Calculated properties

At the MACE-MPA-0 (machine-learned potential) level, 8H-SiC shows a volume of 11 Å³ per atom. In the lab, it shows a volume of 10.34 Å³/atom (8-layer polytype, diffraction).
According to PET-OMat-S (machine-learned potential), Al2ZnSe4 in #82 (under uniaxial strain of -3% in the [001] direction) has a volume of 25 Å³ per atom. As measured, unstrained Al2ZnSe4 (I-4) has a volume of 23.58 Å³/atom (diffraction).
According to GGA-PBEsol, GaTh in #62 has a lattice constant a of 16.19 Å, a lattice constant b of 4.074 Å, a lattice constant c of 5.996 Å, a density of 10.14 g/cm³, a mean distance to the nearest neighbour of 2.839 Å and a shortest distance from Ga to another atom of 2.595 Å. In experiments on it, a = 16.346, b = 4.136, c = 6.053 Å (diffraction, on the paper's own axes).
At the PBE0 level, Ga3B2N5 in #119 (shear strain of +1.5% between the [001] and [110] directions) shows a calculated band gap of 5.0 eV.
According to GGA-PBE, Ca6SiGeO2 in #44 (uniaxial ε_[100] = +2.4%, ε⊥ = 0) has an energy relative to the unstrained cell of 4.266 meV/atom and a uniaxial stress, positive in tension of 2.760 GPa.
At the GGA-PBE level, Ga3NPAs in #156 shows a density of states within about 0.2 eV of the Fermi level of 0.089 states/eV per atom.
At the SevenNet-0+D3(BJ) (machine-learned potential) level, ZrHfCl8 in #3 shows a shear modulus (Hill average) of 6.18 GPa, a Young's modulus (Hill average) of 15.69 GPa and a Poisson's ratio (Hill average) of 0.270.
At the PBE+U level, VCuCsO4 in #159 shows a lattice constant a of 5.676 Å and a lattice constant c of 9.667 Å.
According to rVV10, WTl8SSe6 in #156 has a volume of 31 Å³ per atom.
At the LDA level, TaPb2CeO6 in #146 (remark: doubtful: it includes the strain energy of another functional's geometry) shows a formation energy of -2.5 eV per atom.
According to GGA-PBEsol, Zr2GeSiO8 in #47 has a lattice constant a of 3.025 Å, a lattice constant b of 6.511 Å, a lattice constant c of 6.640 Å, a density of 5.221 g/cm³ and a mean distance to the nearest neighbour of 1.923 Å.
According to r²SCAN, Ni3PdSiGe3 in #6 has a density of states within about 0.2 eV of the Fermi level of 0.292 states/eV per atom.
At the GGA-PBE level, AlTaTiC in #186 shows a formation energy of -0.7 eV per atom.
According to GGA-PBE, Mo3WO8 in #65 has a formation energy of -1.9 eV per atom.
According to LDA, Sn in #63 has a density of states within about 0.4 eV of the Fermi level of 0.101 states/eV per atom.
At the RPBE level, Mn2NCl in P3m1 shows a net magnetic moment of 0.8 μB per atom.